We ran DFT-PBE on Mg₃Fe₃As₄ (P4̄3m, No. 215) (remark: not the ground state; doubtful: it includes the strain energy of another functional's geometry) and found that its formation energy per atom is 0.01 eV/atom.
We ran PET-MAD-S 1.6 (machine-learned potential) on Cd₃Pb₃Se₂Te₄ (P3m1, No. 156) and found that its lowest Γ-point phonon frequency excluding acoustic modes (imaginary reported as negative) is -28.05 cm-1.
When Zn₂SSe (R3m, No. 160) is calculated with SevenNet-l3i5 (machine-learned potential), the energy difference ΔE with respect to the P3m1 phase is -9.17 meV/atom.
When MoCoSi (F4̄3m, No. 216) is calculated with DFT-r2SCAN, the lowest Γ-point phonon frequency excluding acoustic modes (imaginary reported as negative) is 263.1 cm-1.
We ran DFT-r2SCAN on W2Mo5 (C2/m) (at 2.5 GPa) and found that its DOS within ~0.2 eV of E_F is 0.524 states/eV per atom.
We ran r2SCAN+rVV10 on Ge2ScInS5 (P3m1) and found that its formation energy per atom is -0.92 eV/atom.
When NiPtS₂ (P3̄m1, No. 164) is calculated with DFT-PBEsol, the volume is 14.5 Å^3/atom.
We ran PBEsol+D3 on zinc-blende AlAs (F-43m) (+2.25% biaxial strain in the (001) plane, other dimensions held) and found that its strain-induced change in total energy is 11.38 meV/atom and its half-trace of the in-plane stress tensor (compression negative) is 3.431 GPa.
In experiments on BP (F-43m), the smallest direct gap is 4.25 eV (film, photo- and electroreflectance). We ran GW (G0W0@PBEsol) on zinc-blende BP (F-43m) (-2% uniaxial strain along [110]) and found that its calculated direct band gap is 3.961 eV.
We ran DFT-PBE on 27R-carborundum (+0.75% [11̄00] uniaxial strain) and found that its avg. transverse strain ε_T is -0.103 %.
When WMoO₆ (Amm2, No. 38) (pressure: 6 GPa) is calculated with DFT-PBE (remark: doubtful), the effective mass of electrons is 0.43 m0.
In experiments on Si3N4 (P63/m), the volume is 10.42 Å³/atom (diffraction). We ran non-SCC DFTB (tight binding) on beta-trisilicon tetranitride and found that its volume is 10.5 Å^3/atom.
We ran DFT-PBEsol on HfZrNb₂Si₄ (Pmmm, No. 47) and found that its DOS within ~0.2 eV of E_F is 0.501 states/eV per atom.
When ZnSe (F-43m) is measured, the volume is 22.55 Å³/atom (diffraction). We ran rSCAN on 6H-ZnSe (P63mc) (started as P63mc) and found that its volume is 22.7 Å^3/atom.
We ran MACE-MPA-0 (machine-learned potential) on Ge₅C (P3m1, No. 156) and found that its formation energy per atom is 0.38 eV/atom.
When Na₂H₂SbCl (Pm, No. 6) is calculated with DFT-PBE, the volume is 23.4 Å^3/atom.
When TaGe (R3̄m, No. 166) is calculated with MACE-MPA-0 (machine-learned potential) (remark: doubtful: it includes the strain energy of another functional's geometry), the formation energy per atom is 0.44 eV/atom.
Measurements on Ge3N4 (Fd-3m) find a refractive index of 2.4 (Brillouin scattering combined with laser ultrasonics). We ran DFT-PBE on γ-Ge3N4 (Fd-3m) and found that its lowest Γ-point phonon frequency excluding acoustic modes (imaginary reported as negative) is 144.4 cm-1, its mean electronic dielectric constant ε_∞ is 7.075, its direction-averaged n(0) is 2.660 and its signed birefringence (n_ε − n_ω) is 0.000.
When InGa6AlN8 (Pm) (-0.5% biaxial strain in the (010) plane) is calculated with DFT-PBEsol, the strain-induced change in total energy is 0.671 meV/atom and the half-trace of the in-plane stress tensor (compression negative) is -1.826 GPa.
When strontium titanium trioxide (P4mm, No. 99) (ε_biax = +1.6% in the (001) plane, all other strains zero) is calculated with DFT-r2SCAN, the lowest Γ-point phonon frequency excluding acoustic modes (imaginary reported as negative) is -170.1 cm-1.
When Ga₂AlP₃ (I4̄m2, No. 119) ((001)-plane biaxial strain: -0.8%) is calculated with GFN1-xTB (tight binding), the lowest Γ-point phonon frequency excluding acoustic modes (imaginary reported as negative) is 86.73 cm-1.
When Al₂SeS (Pmn2₁, No. 31) (+1.6% [100] uniaxial strain) is calculated with PET-OMat-S (machine-learned potential), the strain-induced change in total energy is 1.438 meV/atom and the uniaxial stress (tension positive) is 1.174 GPa.
When Na₂ClBr (R3̄m, No. 166) is calculated with DFT-PBEsol, the incompressibility is 24 GPa.
We ran DFT (LDA) on indium trifluoride (Pm3̄m, No. 221) (remark: doubtful) and found that its hole effective mass (harmonic mean over directions) is 0.851 m0.
We ran GFN1-xTB (tight binding) on InGa₂N₃ (I4̄m2, No. 119) ([001] axis strained by +2%, remaining dimensions unchanged) and found that its strain-induced change in total energy is 2.287 meV/atom and its uniaxial stress (tension positive) is 2.551 GPa.
We ran PW91 on LiScHf₂O₆ (Pmm2, No. 25) and found that its volume is 14.0 Å^3/atom.
When Ni₃AgCu₂Bi₂ (Pmm2, No. 25) is calculated with revPBE, the volume is 16.5 Å^3/atom.
We ran DFT-PBEsol on HfNbO4 (Pc) and found that its density is 8.729 g/cm3, its ⟨d_NN⟩ is 2.054 Å, its cell parameter a is 4.960 Å, its unit cell dimension b is 5.145 Å, its c-axis length is 5.000 Å and its cell angle beta (conventional cell) is 90.68 degrees.
As measured, C (diamond, Fd-3m) has a band gap of 5.48 eV (298 K). We ran DFT-HSE06 on lonsdaleite (C) (P63/mmc) and found that its calculated electronic band gap is 4.35 eV.
We ran SevenNet-0 (machine-learned potential) on CdZn2In2O6 (R3m) and found that its elastic modulus C44 is 30.99 GPa.
When Fe₂Cu₂InAl (P6̄m2, No. 187) is calculated with revTPSS, the total magnetic moment per atom is 0.80 μ_B/atom.
We ran revPBE on a 2D form of NiAsS₃ and found that its ionisation energy is 5.10 eV.